Er3GaS6 (Cmc21): theory against experiment

Density
- calculated, HSE: 5.7 g/cm³
- calculated, r²SCAN+rVV10: 5.79 g/cm³
- calculated, r²SCAN: 5.71 g/cm³
- lab: 5.83 g/cm³ (orthorhombic, X-ray density)

Volume
- calculated, r²SCAN+rVV10: 21.92 Å³/atom
- calculated, r²SCAN: 22.22 Å³/atom
- calculated, HSE: 22.25 Å³/atom
- lab: 21.75 Å³/atom (diffraction)